DFT results

## As1 In3 S3 (space group Cm)
sX-LDA results
onset of strong absorption (10 per μm): 2.603 eV
reflectance at 589 nm: 23.60 %
refractive index at 589 nm: 2.863
extinction coefficient at 589 nm: 0.257
refractive index at 193 nm: 1.854
extinction coefficient at 193 nm: 1.965

## orthorhombic CaZrO3, at 4 GPa
DFT (PBEsol) results
volume: 12.4 Å³ per atom
observed: CaZrO3 (Pnma) at ambient pressure: volume = 12.87 Å³/atom (diffraction)

## As1 S1 Sc1 (space group P4/nmm)
DFT (PBEsol) results
bulk modulus: 103 GPa

## Ge2 Hf1 Ir2 Ni1 (space group P-4m2)
MACE-MPA-0 (machine-learned potential) results
elastic constant C11: 164.3 GPa
elastic constant C12: 176.2 GPa
elastic constant C13: 154.7 GPa
elastic constant C33: 155.8 GPa
elastic constant C44: -2.44 GPa

## Ag2 Cr3 Nb1 S8 (space group R-3m), parallel spin alignment
r²SCAN-L results
volume: 19.3 Å³ per atom

## AuAlS2 (space group P42/m)
DFT-LDA results
remark: doubtful: it relaxed to a cell whose proportions differ from the given one's by over 8%
lowest optical phonon at the zone centre (negative if imaginary): 45.52 cm⁻¹

## Hf1 S8 Se2 Sn4 (space group C2/m)
rev-vdW-DF2 results
volume: 23.7 Å³ per atom

## Ir2 Sc1 Ti1 (space group P4/mmm)
DFT (PBEsol) results
density: 12.79 g/cm³
mean distance to the nearest neighbour: 2.689 Å
lattice constant a: 3.009 Å
lattice constant c: 6.841 Å
mean distance from the Ir site to its 13 nearest neighbours: 2.849 Å

## cristobalite-like GeSe2 (space group I-42d)
B3PW91 results
volume: 29.1 Å³ per atom

## C1 Mo1 (space group P6_3/mmc)
r2SCAN meta-GGA results
longitudinal speed of sound in a polycrystal: 7.408 km/s
transverse speed of sound in a polycrystal: 3.530 km/s
elastic Debye temperature: 516.6 K
observed: C1 Mo1 (phase not stated): Debye temperature = 620 K

## MgHg2Hf3Ti3Ag3 (space group Cmm2), +1% uniaxial strain along [010], other dimensions held
DFT (PBEsol) results
density of states within about 0.4 eV of the Fermi level: 0.639 states/eV per atom
energy relative to the unstrained cell: 0.735 meV/atom
uniaxial stress, positive in tension: 1.380 GPa

## N2 Sc3 Sn2 Ti1 (space group P3m1), -1.6% (0001) biaxial strain
r2SCAN meta-GGA results
volume: 15.8 Å³ per atom

## Au3 Co2 Ti3 (space group P-62m), at 4 GPa
DFT (PBEsol) results
density of states within about 0.2 eV of the Fermi level: 0.753 states/eV per atom

## Hf1 N2 W1 (space group P-6), +1.6% (10-10) biaxial strain
DFT (PBEsol) results
density of states within about 0.4 eV of the Fermi level: 0.175 states/eV per atom
energy relative to the unstrained cell: 10.50 meV/atom
mean in-plane stress, positive in tension: 9.182 GPa

## SnGe4C (space group Cm)
HSE06 hybrid DFT results
remark: doubtful: it includes the strain energy of another functional's geometry
formation energy: 0.41 eV per atom

## Hg3 S1 Te3 Zn1 (space group R3m)
rVV10 results
remark: doubtful: it includes the strain energy of another functional's geometry
formation energy: -0.14 eV per atom